cubic TiC, +1.5% strain applied along the [001] axis; MEAM (force field); volume: 10.9 Å³/atom; vs measured: unstrained TiC (Fm-3m): volume = 10.13 Å³/atom (diffraction)
V2Pd (P4/nmm), at 2 GPa; r2SCAN-L; volume: 13.8 Å³/atom
Zr2TiAu (P4/mmm), -0.8% biaxial strain in the (100) plane; optB86b-vdW; volume: 19.5 Å³/atom
Cs<sub>3</sub>KAu<sub>4</sub> (Pm-3m, #221); DFT-PBEsol; volume: 43.3 Å³/atom
NaY<sub>2</sub>AgSe<sub>4</sub> (P2/m, #10), pressurized to 1 GPa; DFT (r2SCAN); volume: 24.3 Å³/atom
BaAg<sub>2</sub>GaGe (I4mm, #107); MACE-MPA-0 (machine-learned potential); volume: 23.8 Å³/atom
HfSnZrSe5Te (Cm); r2SCAN+D3(BJ); volume: 27.1 Å³/atom
InGa3PSb3 (P3m1), -2% uniaxial strain along [1-100]; PET-OMAD-S (machine-learned potential); volume: 27.5 Å³/atom
BeIn<sub>2</sub>SnAs<sub>2</sub>P<sub>2</sub> (C2, #5); PET-OMat-S (machine-learned potential); volume: 24.5 Å³/atom
InGaAl4N3P3 (Cm), -1.5% uniaxial strain along [100]; hybrid DFT (HSE06); volume: 15.6 Å³/atom
Ge<sub>5</sub>SiC<sub>2</sub> (R3m, #160); DFT (r2SCAN); volume: 16.8 Å³/atom
SrAu<sub>2</sub>Ga (R-3m, #166); DFT-PBEsol; volume: 23.1 Å³/atom
Mo3Si4 (I4/mmm); hybrid DFT (HSE06); volume: 13.5 Å³/atom
D022 NbAl<sub>3</sub>; MACE-MPA-0 (machine-learned potential); volume: 15.5 Å³/atom
MgSbO<sub>2</sub>F (P2<sub>1</sub>/m, #11), -2% strain applied along the [001] axis; DFT (LDA); volume: 12.6 Å³/atom
Si3CGe2 (I-4m2); r2SCAN+rVV10+SOC; volume: 17.0 Å³/atom